Sn2ZrTiO6 [I4mm] was studied in PBEsol, where its calculated energy gap equals 1.4 eV. 2H-SnS₂ [#164] was studied in HSE06@PBE, where its calculated energy gap equals 2.0 eV. Measurements on it find a band gap of 2.2 eV (CdI2 type, berndtite). Within HSE06@PBE, wurtzite CdTe [P63mc] is found to have a calculated energy gap of 1.3 eV. In experiments on CdTe (P63mc), the band gap is 1.47 eV (film, UV-Vis absorption). Within LDA, Al₂Ga₃As₅ [#44] is found to have a calculated energy gap of 0.6 eV. When Al0.40Ga0.60As (alloy, F-43m) is measured, the band gap is 1.92 eV (film, 296 K, band-edge photoluminescence peak energy, composition by AES).